DFT results

AlBN2 in P3m1, -1.2% uniaxial deformation along [0001] by CHGNet 0.3.0 (machine-learned potential) → lowest zone-center optical phonon frequency (negative if imaginary) 166.2 1/cm
ordered In0.5Ga0.5Se in P-3m1 by DFT-LDA → electron effective mass m* 0.07 mₑ
Cu2SnMoSe6 in R3 by RPBE → density of states within about 0.2 eV of the Fermi energy 0.443 states/eV per atom
HfZrTi2Ge4Si4 in C222, -0.75% uniaxial deformation along [010] by DFT (PBEsol) → atomic volume 15.7 Å³/atom
ordered W0.75Mo0.25S2 in Imm2 by rev-vdW-DF2 → atomic volume 18.0 Å³/atom
PbHf3C2Ge2 in Cmm2 by DFT (r2SCAN) → atomic volume 21.8 Å³/atom
Fe5Ge2Si in Pbam by DFT (PBE) → formation energy per atom -0.12 eV per atom
MnTe in P6_3/mmc, (0001) in-plane biaxial strain of -1.5%, no out-of-plane cell relaxation by DFT (PBEsol) → calculated energy gap 0.00 eV [lab value: MnTe (P63/mmc): band gap 1.3 eV (roughly, an indirect gap, at liquid-helium temperature, on a bulk sample)]
ScBi2BO6 in R3 by PET-OMat-S (machine-learned potential) → bulk modulus B0 68 GPa
In2GaP2Sb in P3m1, under +1.5% shear between [0001] and [11-20] by DFT (PBEsol) → strain energy 0.472 meV atom⁻¹, shear stress component 0.381 GPa
ordered ZrGe0.75Sn0.25 in P3m1, biaxial ε∥ = -1.2%, (0001) plane by DFT (r2SCAN) → density of states within about 0.2 eV of the Fermi energy 0.531 states/eV per atom
Li2Sn2C3 in R3m, biaxial ε∥ = +1.6%, (0001) plane by DFT (PBEsol) → lattice strain Δd/d0 of the (0001) planes -0.785 %